DFT results

ZnScGaZrN4 (P3m1) was studied in r²SCAN, where its density equals 5.75 g/cc, its energy relative to competing phases equals 5 meV atom⁻¹ and its cohesive energy per atom equals 5.41 eV per atom. Y2VTe5 (C2, monoclinic) was studied in r2SCAN+rVV10, where its density equals 5.74 g/cc, its energy relative to competing phases equals 44 meV atom⁻¹ and its cohesive energy per atom equals 4.48 eV per atom. Ba2Sr2BeO5 (P2_12_12_1, orthorhombic) was studied in r2SCAN+rVV10, where its density equals 5.22 g/cc, its energy relative to competing phases equals 78 meV atom⁻¹ and its cohesive energy per atom equals 5.55 eV per atom. Within DD-r2SCANH with spin-orbit coupling, HPC-bismuth oxide is found to have a computed energy band gap of 2.60 eV. In the lab, Bi2O3 (cubic) shows a band gap of 2.9 eV (300 K, approximate). Within r²SCAN, Cu2GaS3 (Cc) is found to have a magnetization M of 0.00 μB per atom. Within r²SCAN, WBeB (I4_1md, tetragonal) is found to have a K_0 of 285 GPa. Within r2SCAN+U, TiTa2O6 (C2/m, monoclinic) is found to have a heat of formation of -3.12 eV per atom. TaFe3Ir4Sb4 (P-43m, cubic) was studied in r²SCAN, where its density equals 11.62 g/cc, its energy relative to competing phases equals 160 meV atom⁻¹, its cohesive energy per atom equals 5.30 eV per atom and its N(E_F) equals 0.29 per eV per atom. Within r2SCAN+rVV10, Sb4Te3 (R-3m) is found to have an average volume per atom of 32.2 Å³ per atom. As measured, it has a volume of 31.50 Å³/atom (293 K, diffraction). Y8Si (Cmcm, orthorhombic) was studied in r²SCAN, where its density equals 4.33 g/cc, its energy relative to competing phases equals 65 meV atom⁻¹, its cohesive energy per atom equals 4.35 eV per atom and its N(E_F) equals 0.87 per eV per atom. Zr2SnSb3 (P-4m2, tetragonal) was studied in r²SCAN, where its density equals 7.61 g/cc, its energy relative to competing phases equals 28 meV atom⁻¹, its cohesive energy per atom equals 4.29 eV per atom and its N(E_F) equals 0.33 per eV per atom. ordered AgHg0.5Zn0.5F2 (I-42m, tetragonal) was studied in r²SCAN (remark: without LO-TO splitting), where its maximum zone-center phonon frequency (no LO-TO splitting) equals 462 cm^-1.